Calculated properties

MgZnSn2As4 (space group I-4, No. 82)
functional: an optimally tuned hybrid with spin-orbit coupling
calculated band gap: 0.91 eV

Ca7Ge3N2 (space group Cmmm, No. 65)
functional: r²SCAN
magnetic moment: 0.00 μB per atom

Rb2WF6 (space group I4/mmm, No. 139)
functional: r2SCAN+U
formation energy from the elements: -2.94 eV per atom

kutnahorite (CaMn(CO3)2)
functional: r2SCAN+U
maximum on-site magnetic moment: 4.30 μB
magnetization: 0.00 T
lowest energy among non-FM spin configurations, referenced to FM: -2 meV per magnetic atom

anatase (titania)
functional: r²SCAN
remark: no self-trapped carrier was found
self-trapping energy of the electron polaron: 0.00 eV
electron self-trapping energy at a metal or metalloid site: 0.00 eV

η2-CuAl (space group C2/m), (31-3) surface
functional: r²SCAN
E_surf: 1.41 J m⁻²

SrZn2As2 (space group P-3m1, No. 164)
functional: r²SCAN
incompressibility: 62 GPa

Zr2Sb (space group I4/mmm), (001) surface
functional: r²SCAN
E_surf: 1.28 J m⁻²

Fe4Al3Si (space group P4/mmm, No. 123), NSP calculation
functional: r²SCAN
formation energy from the elements: -0.16 eV per atom

Ba4PtO6 (space group R-3c, No. 167)
functional: r2SCAN+rVV10
shear modulus of elasticity: 42 GPa
elastic modulus: 109 GPa

Cd4SeS3 (space group P-43m, No. 215)
functional: DD-r2SCANH with spin-orbit coupling
calculated band gap: 2.30 eV

PmI3 (space group P63/mmc)
functional: r2SCAN+rVV10
remark: 4f moments left out
magnetic moment: 0.00 μB per atom

FeRu16Si15 (space group Fm-3m, No. 225)
functional: r²SCAN
cell volume per atom: 12.4 A^3/atom

Ga2VO4 (space group Imma, No. 74)
functional: r2SCAN+U+rVV10
density: 5.82 g/cm3
formation energy ΔEcp relative to the most competing phases: 43 meV atom⁻¹
density of states at the Fermi energy: 0.05 per eV per atom

BaAl4(112) surface (space group I4/mmm, No. 139)
functional: r²SCAN
WF: 3.55 eV

Cd3Se2S (space group Cc)
functional: G0W0 from r2SCAN (with r2SCAN's spin-orbit coupling added)
calculated lowest direct energy gap at the G0W0 level including spin–orbit interaction: 1.81 eV
calculated G₀W₀+SOC gap difference Eg(direct) − Eg(fundamental): 0.00 eV

spinel Tm2MgS4
functional: derived from HSE06, and from the study of doping limits (r2SCAN, against HSE06's band edges)
Fermi energy range ΔEF between the two doping limits: 2.88 eV

strontium dioxide (SrO2) (space group I4/mmm, No. 139)
functional: r²SCAN
self-trapped hole level depth: 2.30 eV
self-trapping energy for holes: 0.98 eV
depth of the self-trapped hole level on O: 2.30 eV

ScCoSi (space group P-62m, No. 189)
functional: PBEsol
shear modulus of elasticity: 88 GPa
elastic modulus: 222 GPa

α-potassium gadolinium double tungstate
functional: r²SCAN
formation energy from the elements: -2.75 eV per atom

PbLaCuS3 (space group Pnma, No. 62)
functional: HSE06
calculated minimum direct energy gap: 2.31 eV

MgCu6Al6 (space group Immm, No. 71)
functional: r²SCAN
cell volume per atom: 13.9 A^3/atom

CaCu2Al (space group R-3m, No. 166)
functional: r²SCAN
density: 4.76 g/cm3
formation energy ΔEcp relative to the most competing phases: 37 meV atom⁻¹
atomization energy per atom: 3.61 eV per atom
density of states at the Fermi energy: 0.49 per eV per atom

Ag3Cu3P2S8 (space group P1, No. 1)
functional: DD-RSH-CAM with spin-orbit coupling
calculated band gap: 2.77 eV
measured: Ag1.5Cu1.5PS4 (alloy, Pmn21): band gap 2.37 eV (diffuse reflectance)